Computed values

SiZrO4 [Cmmm]; rigid-ion Morse (force field) (remark: doubtful: it relaxed to a cell whose proportions differ from the given one's by over 8%; without LO-TO splitting); top zone-centre optical mode 978 cm^-1; vs observed: SiZrO4 (zircon, tetragonal, I41/amd): highest zone-centre phonon = 1008 cm⁻¹ (Raman spectroscopy)
Ga3AlN4 [Pmc2_1, no. 26], ε_[100] = -1.5%, uniaxial; PBE; lattice constant a 3.147 Å; length of lattice vector b 11.12 Å; c-axis length 5.206 Å; mass density 5.328 g/cm^3; avg. NN distance r_NN 1.929 Å; shortest center-to-vertex distance in the N coordination polyhedron 1.898 Å
BaSrO2 [R-3m], +0.75% shear strain between [0001] and [11-20]; PBE; calculated band gap 2.53 eV
CdHgSSe [P3m1, no. 156]; MACE-MPA-0 (machine-learned potential) (remark: without LO-TO splitting); top zone-centre optical mode 236 cm^-1
HfNb2CN2 [P-3m1, no. 164]; PBE; mass density 9.902 g/cm^3; avg. NN distance r_NN 2.214 Å; lattice constant a 3.179 Å; c-axis length 7.746 Å; average nearest-neighbor distance at the 6-coordinate Hf site 2.229 Å
YMn2Ge2C [P4/mmm, no. 123], [100]–[001] shear strain: +1.5%; PBE; avg. NN distance r_NN 2.252 Å; shortest center-to-vertex distance in the Mn coordination polyhedron 1.958 Å; longest Mn–X distance (X = first-shell neighbor) 1.959 Å
GeSi2C2Sn [P3m1, no. 156], biaxially strained by +1.2% in the (0001) plane; PBEsol; electronic density of states near the Fermi level (within about 0.2 eV) 0.129 states/eV per atom; total energy per atom referenced to zero strain 3.223 meV per atom; average in-plane stress (tensile positive) 2.956 GPa
L12 NbRu3 [Pm-3m, no. 221]; PBE; electronic density of states near the Fermi level (within about 0.2 eV) 1.164 states/eV per atom; average Fermi velocity 4.618 10⁵ m/s; Hill shear modulus 129.3 GPa; E_VRH 334.3 GPa; c11 385.3 GPa; c12 210.3 GPa
ZrTiSi2 [Pmmm, no. 47], P = 4 GPa; LDA (remark: doubtful: the k-mesh, or the interpolation on it, may be too coarse); electronic density of states near the Fermi level (within about 0.2 eV) 0.491 states/eV per atom; average Fermi velocity 4.927 10⁵ m/s
Te-I, ε_[1-100] = -2%, uniaxial; LDA; total energy per atom referenced to zero strain 1.383 meV per atom; uniaxial stress σ (positive in tension) -0.710 GPa
SnCd2Se3 [I4/mmm, no. 139]; PET-OMAD-S (machine-learned potential); volume per atom 23.6 A^3/atom
IrPdNi2Si4 [Pm, no. 6]; PBE; E_f -0.54 eV/atom
Al2AsSb [P3m1, no. 156]; PET-MAD-S 1.6 (machine-learned potential); E_f -0.39 eV/atom
K2TeBrF6 [Fm-3m]; MACE-MPA-0 (machine-learned potential); volume per atom 23.1 A^3/atom
InOH [Fddd, no. 70]; PBE; volume per atom 12.3 A^3/atom
β1-Ni3Si; PBE; lowest zone-centre optic mode frequency (negative when imaginary) 195.9 cm^-1